1. Y2Ge (P31m, #157), As-on-Ge substitution (site 2 of 2), site fraction 1/9: hybrid DFT (HSE06) substitution energy -0.99 eV
2. Ti3InS6 (P-3m1, #164), neutral S monovacancy (site 2 of 3), 30 atoms per supercell, pure elements as reference: MS-PBEl (remark: doubtful: it includes the strain energy of another functional's geometry) formation energy E_f 2.10 eV
3. Heusler NbCo2Al (Fm-3m): PBEsol+DMFT largest screened d-shell local moment in the paramagnetic phase 0.575 Bohr magnetons, largest instantaneous d-electron local moment 1.708 Bohr magnetons
4. VCr8 (I4/mmm): DFT (PBEsol) lowest optical-branch frequency at the BZ center (negative for an imaginary mode) 187.1 cm-1
5. Mo4Ge3Si5 (P4mm, #99), Nb-on-Mo substitution (site 4 of 4), site fraction 1/16: hybrid DFT (HSE06) electronic density of states near the Fermi level (within about 0.4 eV) 0.125 states/eV per atom
6. LiAg3Cl4 (I-42m, #121), (100)-oriented surface, film 8.7 angstroms in thickness: hybrid DFT (HSE06) calculated E_gap 3.50 eV
7. ScTeI (P3m1, #156), isolated sheet, layer count 4: r²SCAN+D3(BJ) average nearest-neighbor distance 2.896 Å, height difference Δz between the highest and lowest atoms 23.99 Å, average interlayer spacing 6.854 Å
8. BaCaAsP (P3m1, #156): DFT (PBEsol) bulk modulus B_0 45 GPa
9. Zr2AuZn (P4/mmm, #123), neutral Zn-on-Au antisite defect, periodic cell with 32 atoms: SOGGA electronic density of states near the Fermi level (within about 0.4 eV) 0.964 states/eV per atom
10. Ti3VCo4 (P4/mmm, #123): DFT (PBEsol) bulk modulus B_0 190 GPa
11. Sr4Mg3Al (P4/mmm), (110) surface, 5.7 Å film: r²SCAN+rVV10 (remark: doubtful: it includes the strain energy of another functional's geometry) specific surface energy 0.58 J/m^2
12. K2CdGeSeS3 (Cm, #8): PBEsol+D3(BJ) (remark: doubtful: it includes the strain energy of another functional's geometry) formation energy per atom -0.98 eV per atom
13. PbCd5S3Se3 (Cm, #8), neutral Cd monovacancy (site 3 of 5), periodic cell with 36 atoms: DFT (r2SCAN) calculated widest DOS gap near the Fermi level E_F 0.711 eV, calculated occupied-unoccupied gap 0.162 eV
14. Ba2NH (P-3m1), (11-20) surface, 5.8 Å film: SCAN (remark: doubtful: it includes the strain energy of another functional's geometry) specific surface energy 0.64 J/m^2
15. D019 Ti3Sn (P63/mmc), Bi substituting for Sn, 1 in 6: DFT (LDA) (remark: doubtful: it includes the strain energy of another functional's geometry) substitution energy 0.79 eV
16. UGe3 (Pm-3m, #221): DFT (r2SCAN) atomic volume 18.3 Å^3/atom; vs measured: volume = 18.60 Å³/atom (diffraction)
17. TeAsCl (P6_3mc, #186): rVV10 elastic stiffness c13 20.69 GPa, elastic stiffness c33 43.41 GPa, elastic stiffness c44 16.03 GPa, Voigt-Reuss-Hill Poisson ratio ν_VRH 0.270
18. Pb4SnSe5 (Immm, #71), (100)-oriented surface, film 8.6 angstroms in thickness: GAM VBM depth below vacuum 4.34 eV
19. Zr4Ag4Si5Ge3 (I-42m): DFT (r2SCAN) calculated E_gap 0.00 eV
20. Mg2ZnSn5O8 (Pmm2), In substituting for Mg (site 2 of 2), 1 in 4: r²SCAN+rVV10 unit cell dimension a 5.393 Å, lattice parameter b 5.394 Å, c 9.166 Å, average distance from the dopant site to its 4 nearest neighbors 2.302 Å, relative change in mean atomic volume 1.411 %
21. Ga8Sn (I4/mmm, #139): hybrid DFT (HSE06) (remark: doubtful: it includes the strain energy of another functional's geometry) formation energy per atom 0.09 eV per atom
22. Si6C (R3m, #160), S-on-C substitution (site 1 of 2), site fraction 1/8: GFN1-xTB (tight binding) electronic density of states near the Fermi level (within about 0.4 eV) 0.072 states/eV per atom
23. BaTe (barium telluride) (Pm-3m, #221), As-on-Te substitution, site fraction 1/16: DFT (PBEsol) (remark: doubtful: the moment doesn't fit the electron count, so bands are partly filled on this k-mesh) calculated widest DOS gap near the Fermi level E_F 0.507 eV, calculated occupied-unoccupied gap 0.000 eV
24. RhPdBi4 (P4/mmm, #123): DFT (r2SCAN) atomic volume 25.6 Å^3/atom
25. Zr3SnTe8 (P6_3mc, #186), neutral Zr monovacancy, 24 atoms per supercell, pure elements as reference: hybrid DFT (HSE06) (remark: doubtful: it includes the strain energy of another functional's geometry) formation energy E_f 3.72 eV
26. Mg2Hg2SeTe3 (Pm): PET-MAD-S 1.6 (machine-learned potential) bulk modulus B_0 39 GPa
27. GeSb2Te4 (GST124) (R3m, #160), Pb-on-Ge substitution, site fraction 1/4: hybrid DFT (HSE06) calculated widest DOS gap near the Fermi level E_F 0.347 eV, calculated occupied-unoccupied gap 0.347 eV
28. LiVSe2 (R3m, #160), (11-20)-oriented surface, film 13.4 angstroms in thickness: hybrid DFT (HSE06) calculated minimum direct band gap 1.022 eV
29. Co3IrPt4Si4 (I-42m, #121): DFT (r2SCAN) formation energy per atom -0.48 eV per atom
30. Lu2Te3 (Fddd), (001) surface, 12.6 Å film: HISS+SOC calculated E_gap 1.78 eV
31. Ba4AgZn3 (Pmm2, #25), neutral Ba monovacancy (next to 7 Zn), 32 atoms per supercell, pure elements as reference: WC (remark: doubtful: it includes the strain energy of another functional's geometry) formation energy E_f 2.65 eV
32. Sr2HfPtO6 (C2/m), neutral O interstitial, 30-atom cell, from the pure elements: rMS-RPBEl (remark: doubtful: it includes the strain energy of another functional's geometry) formation energy E_f 1.96 eV